PBE predicts that the Cu₂MgO₃ (100) surface (space group Pmmn, #59) (4.1 Å film) (remark: doubtful) has a maximum atom-resolved spin moment of 0.409 Bohr magnetons.
r2SCAN predicts that CsRbK2Nb4O12 (space group I4/mmm) (remark: doubtful) has a conduction-band effective mass of 0.42 m_0.
rev-vdW-DF2 gives Li2AgGe (space group Fm-3m) a calculated bandgap energy of 0.00 eV.
PBE+D3(BJ) predicts that TiHfS₂Se₂ (space group Pm, #6) has a unit-cell parameter a of 5.844 angstrom, a b-axis lattice constant of 3.548 angstrom, a c lattice constant of 6.142 angstrom, a density ρ of 5.848 g/cc, a ⟨dNN⟩ of 2.491 angstrom and a ∠(a, c) of the conventional cell of 90.67 deg.
r2SCAN predicts that the AlIn₂As₃ (11-20) surface (space group P3m1, #156) (8.5 Å film) (remark: doubtful: it includes the strain energy of another functional's geometry) has a surface energy σ of 0.60 J m⁻².
MACE-MPA-0 (machine-learned potential) predicts that the (001) surface of beta-TaNO (space group P21/c) (10.3 Å film) has a surface energy σ of 1.40 J m⁻².
PBE predicts that the titanium orthosilicate (110) surface (space group I4₁md, #109) (4.4 Å film) has an E_vac − E_CBM of 4.68 eV.
r2SCAN predicts that a scandium-on-hafnium substitution (Sc_Hf) in C15 W₂Hf (1 in 8) has a density of states N(E) averaged over approximately EF ± 0.4 eV of 0.459 states/eV per atom.
PBE predicts that Ru₃NiSi₈ (space group Pm-3m, #221) has a density ρ of 5.515 g/cc, a ⟨dNN⟩ of 2.367 angstrom, a unit-cell parameter a of 5.611 angstrom, a mean separation ⟨d⟩ between nickel and its 8 closest neighbors of 2.335 angstrom and a mean separation ⟨d⟩ between ruthenium and its 8 closest neighbors of 2.463 angstrom.
PBEsol gives Ta₂YLaO₈ (space group C2, #5) a cell volume per atom of 12.8 Å³ per atom.
HSE06@PBE gives NaNbO3 (space group R3c) a calculated bandgap energy of 4.57 eV. In experiments on NaNbO3 (Pbcm), the band gap is 3.78 eV (295 K, spectroscopic ellipsometry).
PBEsol predicts that cesium lead chloride (space group Pnma, #62) has a density ρ of 4.587 g/cc, a ⟨dNN⟩ of 2.938 angstrom, a unit-cell parameter a of 9.185 angstrom, a b-axis lattice constant of 4.399 angstrom, a c lattice constant of 16.00 angstrom and an average distance from Cl to the nearest atom of 2.836 angstrom. When it is measured, the density is 4.24 g/cm³ (orthorhombic, 298 K) and a = 7.899, b = 11.246, c = 7.896 Å (orthorhombic perovskite (GdFeO3-type), 300 K, Pnma setting, powder XRD, on the paper's own axes).
PBE gives a neutral vacant aluminum site (Vac_Al) (site 2 of 3) in Al₅W (space group P6₃22, #182) (36-atom cell, Al-rich) an E_form of 1.98 eV.
PBE predicts that alpha-tungsten(VI) oxide (space group P4/nmm, #129) has a unit-cell parameter a of 5.343 angstrom, a density ρ of 6.718 g/cc, a ⟨dNN⟩ of 1.830 angstrom and a mean separation ⟨d⟩ between tungsten and its 5 closest neighbors of 1.878 angstrom. Experimentally, WO3 (P4/nmm) has a = 5.303, c = 3.935 Å (diffraction). Experimentally, WO3 (P21/c) has a density of 7.16 g/cm³.
HSE06@PBE predicts that an atomically thin sheet of aluminum phosphide has a VBM depth below vacuum of 5.85 eV.
PBE gives a cadmium-on-aluminum substitution (Cd_Al) in AlBN₂ (space group Cm, #8) (12.5% Cd) a net magnetic moment of the simulation cell (spin only) of 1 Bohr magnetons and a maximum atom-resolved spin moment of 0.274 Bohr magnetons.
PBE predicts that the (110) surface of NaC (space group I41/acd) (4.7 Å film) has a calculated minimum direct energy gap of 3.739 eV.
SevenNet-0 (machine-learned potential) gives a neutral vacant nitrogen site (Vac_N) in delta-tungsten mononitride (36-atom cell, W-rich) an E_form of 0.62 eV.
PBE gives neutral indium on the scandium site (In_Sc) in GaIn₂ScO₆ (space group R3, #146) (40-atom cell) a calculated largest spacing between adjacent energy levels near the Fermi level of 2.265 eV and a calculated energy separation between the highest filled and lowest empty states of 2.265 eV.
PW91 gives substitutional antimony (Sb_In) in fcc indium (1 in 27) (remark: doubtful: it includes the strain energy of another functional's geometry) a ΔE_sub of 0.06 eV.
PBE gives the SnSiGe₂ (11-20) surface (space group P3m1, #156) (4.1 Å film, hydrogen-capped) (remark: doubtful: it includes the strain energy of another functional's geometry) a γ (relative to bulk and molecular H₂) of 0.292 J m⁻².
PET-OMAD-S (machine-learned potential) gives Ag₄K₂S₃ (space group C2/m, #12) a cell volume per atom of 22.0 Å³ per atom. In experiments on Ag4K2S3 (C2/m), the volume is 22.82 Å³/atom (diffraction).
r2SCAN gives the PtPdSi₂ (100) surface (space group Pmn2₁, #31) (3.6 Å film) a WF of 5.07 eV.
PBE gives a tin-on-gallium substitution (Sn_Ga) in Sc₂GaN₃ (space group P-3m1, #164) (1 in 4) a ΔE_sub of 1.24 eV.
MACE-MPA-0+D3(BJ) (machine-learned potential) predicts that NbTaNa₂O₆ (space group R3, #146) has a C44 of 55.55 GPa, an ω_max(Γ) of the simulation cell of 923.9 cm⁻¹, a VRH Poisson's ratio of 0.281, a longitudinal sound speed in the polycrystalline material of 6.094 km s⁻¹, a transverse wave speed cT in a polycrystalline solid of 3.365 km s⁻¹ and a Debye temperature from elastic constants of 486.2 K.
PBE+D3(BJ) gives a sheet of HfZrTaS6 (space group Cm) (2 layers) a cleaving energy of 0.48 J m⁻².
r2SCAN predicts that the β-gold monoselenide (010) surface (space group C2/m, #12) (7.5 Å film) (remark: doubtful: it includes the strain energy of another functional's geometry) has a surface energy σ of 0.93 J m⁻².
PBE+D3 gives the GaInPSb (11-20) surface (space group R3m, #160) (4.3 Å film) a VBM depth below vacuum of 5.27 eV.
PET-OMAD-S (machine-learned potential) gives a bismuth-on-germanium substitution (Bi_Ge) in PdPtGeSi (space group P2₁/m, #11) (1 in 8) a ΔE_sub of 1.34 eV.
PBE predicts that NbTaSrBa₃O₉ (space group P3m1, #156) (remark: doubtful) has a hole eff. mass (directional harmonic avg.) of 1.809 m_0.
r2SCAN gives Tl₃SiF₇ (space group P4/mbm, #127) (remark: doubtful) a hole eff. mass (directional harmonic avg.) of 1.208 m_0.
PBE predicts that SRO (space group Cmcm, #63) has a cell volume per atom of 12.3 Å³ per atom. In the lab, SrRuO3 (Pnma) shows a volume of 12.08 Å³/atom (diffraction).